First-principles data

formula; symmetry; system; method; remark; result; experiment
Co2GaAs; Pmm2, No. 25; compare: mixture; LDA; -; "volume V calculated within the local density approximation (LDA) 13.06 Å^3/atom; formation energy in the local density approximation -0.334 eV/atom"; -
In3S4; Fd-3m, No. 227; compare: mixture; LDA; -; "volume V calculated within the local density approximation (LDA) 23.01 Å^3/atom; formation energy in the local density approximation -0.541 eV/atom"; volume = 22.02 Å³/atom (diffraction)
Pd5Ag2Au5; P-4m2; compare: elements; LDA; -; "volume V calculated within the local density approximation (LDA) 15.38 Å^3/atom; formation energy in the local density approximation -0.103 eV/atom"; -
V2SnC MAX phase; -; compare: mixture; LDA; -; "volume V calculated within the local density approximation (LDA) 12.84 Å^3/atom; formation energy in the local density approximation -0.433 eV/atom; largest magnetic moment on any atom from DFT-LDA 0.00 Bohr magnetons"; -
LaNiC; P42/mmc; compare: mixture; LDA; -; "volume V calculated within the local density approximation (LDA) 16.38 Å^3/atom; formation energy in the local density approximation -0.265 eV/atom"; -
SmPd2Bi; Fm-3m; compare: mixture; LDA; 4f levels left out; "volume V calculated within the local density approximation (LDA) 19.87 Å^3/atom; formation energy in the local density approximation -0.732 eV/atom"; -